Computed values

We ran GGA-PBEsol on tetragonal CaPb₂Zr₃O₉ (calcium lead zirconium oxide) (P4mm) (-1.5% (001) biaxial strain, out-of-plane dimension fixed) and found that its calculated minimum direct energy gap is 3.215 eV.

We ran HSE06@PBE on rhombohedral ordered Cd₀.₅Zn₀.₅Se (R3m) ((0001)-plane biaxial strain: -1%) and found that its calculated minimum direct energy gap is 1.674 eV. When unstrained Cd0.5Zn0.5Se (alloy, F-43m) is measured, the band gap is 2.1 eV (experimental value quoted from Adachi's 2009 compilation).